In experiments on Mn3GaN (Pm-3m), the volume is 11.85 Å³/atom (diffraction). According to MACE-MPA-0 (machine-learned potential), Mn3GaN (P4/mmm) (remark: not the ground state) has a mean atomic volume of 11.0 A^3/atom.

According to SCAN, Ca2TiNbO6 (P4/mmm) has a mean atomic volume of 12.1 A^3/atom.